First-principles data

PBE+SOC run on NaCl-type rubidium bromide finished: computed band gap = 4.2 eV; vs expt.: band gap 7.2 eV (NaCl structure)
DFT (r2SCAN) run on AlB2-type yttrium diboride, -1.5% biaxial strain in the (10-10) plane finished: computed band gap = 0.0 eV; vs expt.: unstrained YB2 (P6/mmm): band gap 0 eV (metallic, no gap)
HSE06@PBE run on rutile germanium dioxide (space group P42/mnm, no. 136), at 1.5 GPa finished: computed band gap = 3.5 eV; vs expt.: GeO2 (rutile, P42/mnm) at ambient pressure: band gap 4.68 eV (10 K, optical absorption)
DFT (r2SCAN) run on Nb2WCN2 (space group P3m1) finished: computed band gap = 0.0 eV